[r2SCAN meta-GGA] NiTa2N2 [I4/mmm]: G-modulus = 146 GPa, Young modulus = 377 GPa
[r2SCAN+U+rVV10] FeVO4 (iron(III) vanadate) [Cmcm]: theoretical bandgap = 2.4 eV; vs measured: FeVO4 (P-1): optical gap = 2.1 eV
[r2SCAN meta-GGA] CsLi3N12 [C2]: atomic volume = 15 Å³/atom
[r2SCAN meta-GGA] Ni3Fe3MgP4 [P-6m2]: atomic volume = 12 Å³/atom
[r2SCAN meta-GGA] Zr5Ba4O14 [Cmmm]: atomic volume = 15 Å³/atom
[r2SCAN meta-GGA] Pd3Co5Mn8 [Pm-3m]: ρ_calc = 8.42 g cm⁻³, cohesion energy = 4.06 eV/atom, density of states at the Fermi level = 0.713 per eV per atom
[r2SCAN meta-GGA] CuCaO2 [Cmcm]: energy by which FM order is favored over the best competing order = -101.1 meV per magnetic atom
[r2SCAN+rVV10 with independent particles and HSE06's gap, where absorption reaches 1 per μm] CuYBaSe3 [Cmcm], gap: HSE06, wavelength: 589, thickness: 500 (remark: by direct transitions alone, 0.72 eV above the indirect gap): optical absorption edge taken at α = 1 μm⁻¹ = 2.50 eV
[r2SCAN meta-GGA] CuKIO5 [C2/c]: magnetic moment per atom = 0.0 μB/atom
[DFT (PBE)] Cs4AuSb [I41/amd]: enthalpy of formation = -0.4 eV/atom
[HSEsol] HfLuRbO4 [Pmc2_1]: theoretical band gap in the presence of spin-orbit coupling = 5.58 eV, formation energy ΔEcp relative to the most competing phases = 25 meV atom⁻¹
[DFT (PBEsol)] LaHgCd [P63/mmc]: enthalpy of formation = -0.5 eV/atom
[HSE06 hybrid DFT] InCd2LiTe4 [I-42m]: atomic volume = 34 Å³/atom
[r2SCAN+rVV10 fit to orders, Monte Carlo] MnMgS2 [Imm2], transition: Néel: Néel temperature TN from a fit to the energies of magnetic orderings = 241 K
[r2SCAN meta-GGA] CrIn2Te3S [Pmmn]: enthalpy of formation = -0.5 eV/atom
[r2SCAN meta-GGA] Fe2WSi [Fm-3m]: atomic volume = 12 Å³/atom
[HSE06 hybrid DFT] cubic spinel nickel manganite: bandgap calculated with the HSE06 hybrid functional = 0.00 eV
[r2SCAN meta-GGA] Hf2Sc2O7 [Cc]: magnetic moment per atom = 0.0 μB/atom
[DFT (PBE)] BaTa2O6 (barium metatantalate) [C2/m]: atomic volume = 16 Å³/atom
[r2SCAN meta-GGA] MoNaSi2O6 [I4_1/acd]: theoretical bandgap = 2.1 eV
[DFT (PBE)] LiRbSe [P4/nmm]: G-modulus = 13.2 GPa, Young modulus = 33 GPa
[r2SCAN meta-GGA] PaPtGe [P63mc]: atomic volume = 21 Å³/atom
[DFT (PBE)] LiH [R3m]: ρ_calc = 0.68 g cm⁻³, formation energy ΔEcp relative to the most competing phases = 33 meV atom⁻¹, cohesion energy = 2.32 eV/atom; vs measured: LiH (Fm-3m): density = 0.78 g/cm³ (288 to 293 K), cohesive energy = 112.5 kcal/mol (298 K)
[r2SCAN+rVV10] Li5BO4 [P2_1/m]: magnetic moment per atom = 0.0 μB/atom
[r2SCAN meta-GGA] AlPtRhUSi [P4/nmm]: enthalpy of formation = -1.0 eV/atom
[DFT (PBE)] LuPt3 [P63/mmc]: atomic volume = 17 Å³/atom; vs measured: LuPt3 (Pm-3m): volume = 16.33 Å³/atom (diffraction)
[the RPA on formation and cohesion (on PBEsol's orbitals)] AlNbRu2 [Fm-3m]: random-phase-approximation (RPA) formation energy = -0.68 eV/atom
[r2SCAN meta-GGA] LuNaTe2 [P6_3/mmc]: magnetic moment per atom = 0.0 μB/atom
[r2SCAN meta-GGA] Sr2GaOsO6 [I4/m]: atomic volume = 12 Å³/atom
[DFT (PBEsol)] Cs4Au3I13 [Im-3]: magnetic moment per atom = 0.0 μB/atom
[r2SCAN+U] CrLi2F4 [P4/mcc]: largest atomic magnetic moment = 2.82 μB, μ_0M_s = 0.00 T, energy by which FM order is favored over the best competing order = -375 meV per magnetic atom
[r2SCAN fit to orders] Cr2BaTe4 [P2_1/m]: spin-wave bandwidth from exchange constants fitted to magnetic orderings = 97 meV, Weiss temperature θ from a fit to spin-configuration energies = 365 K